First-principles data

Compound & Symmetry & System & experimental value & Theory & Remark & Result \\
\hline
rock-salt europium sulfide & Fm-3m, No. 225 & - & bulk modulus 61 GPa (298 K) & B3LYP & - & compression modulus 48 GPa \\
manganese tetraboride & P2_1/c, No. 14 & - & MnB4 (C2/m): volume 7.33 Å³/atom (diffraction) & revPBE+D3 & - & average volume per atom 7 Å³ per atom \\
2H-tin disulfide & - & - & a = 3.644 Å (CdI2 type, single crystal) & rev-vdW-DF2 & - & a-axis length 3.688 Å; length of lattice vector c 5.882 Å \\
Mg4Nb2O9 & P-3c1, No. 165 & - & volume 10.79 Å³/atom (diffraction) & DFT (PBEsol) & - & average volume per atom 11 Å³ per atom \\
CeIn3 & Pm-3m & - & - & B3LYP & in its own antiferromagnetic order & magnetic moment 0.0 μ_B/atom \\
Heusler Ni2TiGa & Fm-3m & - & a = 5.88 Å (diffraction) & BLYP & - & a-axis length 5.978 Å \\
ZrIr & Pm-3m & - & volume 18.26 Å³/atom (diffraction) & rVV10 & - & average volume per atom 19 Å³ per atom \\
potassium trihydrogen selenite & Pbcn, No. 60 & - & optical gap 4.9 eV (single crystal, 298 K, approximate value, optical absorption edge) & optB88-vdW & - & calculated band-gap energy 4.4 eV \\
CaTe2O5 & P2_1/c, No. 14 & - & - & r2SCAN0 & - & formation energy per atom -1.7 eV atom⁻¹ \\
defect chalcopyrite mercury thiogallate & - & - & a = 5.507, c = 10.23 Å (defect chalcopyrite, 298 K) & r2SCAN-L & - & a-axis length 5.613 Å; length of lattice vector c 10.252 Å \\
EuGa2Se4 & Fddd, No. 70 & - & volume 26.18 Å³/atom (diffraction) & revPBE & - & average volume per atom 28 Å³ per atom \\
Ta4AlC3 & P63/mmc & - & - & HSEsol & - & formation energy per atom -0.7 eV atom⁻¹ \\
Cs2ZnGe3S8 & P2_1/c, No. 14 & - & volume 27.55 Å³/atom (293 K, diffraction) & MS2 & it relaxed far from the starting structure & average volume per atom 29 Å³ per atom \\
Zr2InC MAX phase & P63/mmc & - & bulk modulus 127 GPa (MAX phase) & PET-OMat, Reuss's bound at 300 K, on a structure that the potential relaxed and DFT didn't & - & compression modulus 106 GPa \\
Ba2B10O17 & P-1, No. 2 & - & - & hybrid DFT (HSE06) & it relaxed far from the starting structure & a-axis length 6.745 Å; cell parameter along the b axis 10.051 Å; length of lattice vector c 10.190 Å; unit cell angle ∠(b, c) 75.29 °; angle β between lattice vectors a and c 82.51 °; interaxial angle gamma 72.30 ° \\
cubic sodium sulfide & - & on the r2SCAN structure & bulk modulus 49.4 GPa (antifluorite) & AFQMC, under hydrostatic pressure & in a supercell of 12 atoms, carried to the infinite crystal by the RPA & compression modulus 30 GPa \\
Sr2SnSe5 & P2_12_12, No. 18 & - & volume 26.77 Å³/atom (293 K, diffraction) & MS2 & - & average volume per atom 27 Å³ per atom \\
Ca3Al2Si3O12 & Ia-3d & - & Debye temperature 824 K (grossular garnet, 300 K) & B3LYP & - & Debye temp. 816 K \\
monoclinic gallium(III) sulfide & - & - & highest zone-centre phonon 411 cm⁻¹ (powder, infrared spectroscopy) & r2SCAN+rVV10 & without LO-TO splitting & top zone-centre optical mode 406 cm-1 \\
neodymium(III) telluride & Pnma, No. 62 & - & a = 12.186, b = 4.387, c = 11.869 Å (153 K, diffraction, on the paper's own axes) & r2SCANh & - & a-axis length 12.330 Å; cell parameter along the b axis 4.431 Å; length of lattice vector c 12.077 Å \\
orthorhombic strontium hydride & - & - & - & r2SCAN0 & - & calculated band-gap energy 5.2 eV \\
β-FeB & Pnma & - & Young's modulus 600 GPa (orthorhombic), Poisson's ratio 0.15 & DFT (PBEsol) & - & modulus of elasticity in shear (isotropic) 145 GPa; isotropic modulus of elasticity E 377 GPa; polycrystalline Poisson's ratio ν 0.302; elastic tensor component C11 401 GPa; elastic tensor component C12 288 GPa; elastic tensor component C13 208 GPa \\
LiAlO2 & P41212 & - & formation enthalpy -3.0799 eV/atom (γ, 298.15 K, solution calorimetry) & DFT (PBE) & - & formation energy per atom -2.7 eV atom⁻¹ \\
tetragonal sodium thioantimonate & P-42_1c, No. 114 & - & volume 23.39 Å³/atom (diffraction) & r2SCANh & - & average volume per atom 23 Å³ per atom \\